First-principles data

Compound & Symmetry & System & Method & Result & observed \\
\hline
AuBi2Te5 & R-3m & - & r2SCAN+rVV10 & heat of formation -0.11 eV/atom & - \\
AlCuSe4Si & I-4 & - & HSE06+D3 & heat of formation -0.64 eV/atom & - \\
BiF8LiZr & I-4 & - & r²SCAN & heat of formation -3.37 eV/atom & - \\
O6ReU & Pnma & - & r²SCAN & volumetric mass density 7.13 g/cc; energy relative to competing phases 105 meV/atom; cohesive energy per atom 6.15 eV/atom & - \\
InO8Sn2Ta & C2/c & - & r²SCAN & mean atomic volume 12.0 A^3/atom & - \\
Al2LuO6Y & R3 & - & GW (G₀W₀@r2SCAN) & theoretical energy band gap 8.09 eV & - \\
cubic perovskite CsCdBr3 & Pm-3m & - & r2SCAN+rVV10 & heat of formation -1.48 eV/atom & CsCdBr3 (P63/mmc): formation enthalpy = -743 kJ/mol (powder, 298.1 K, solution calorimetry) \\
Ag2HgO2 & I4/mmm & - & r2SCAN+rVV10 & net spin moment 0.00 μ_B/atom & - \\
As6Be4Ca3Zn2 & C2/c & - & HSE & theoretical E_g (direct) 2.24 eV & - \\
Ba(OH)2·H2O & Pmc2_1 & - & r²SCAN & theoretical energy band gap 4.96 eV & - \\
Ga4V & Im-3m & - & r²SCAN & theoretical energy band gap 0.00 eV & - \\
TlScTe2 & R-3m & (0001) surface & r2SCAN+rVV10 & IP 3.58 eV & - \\